Computed values

r2SCAN+rVV10 predicts that Y₄As₂Se₃ (space group Immm) has a theoretical band gap of 0.00 eV.

Measurements on Sc2MgS4 (Fd-3m) find a band gap of 3.0 eV (powder, 300 K, optical). DFT-PBEsol predicts that Sc₂MgS₄ (space group C2/m) has a theoretical band gap of 0.69 eV.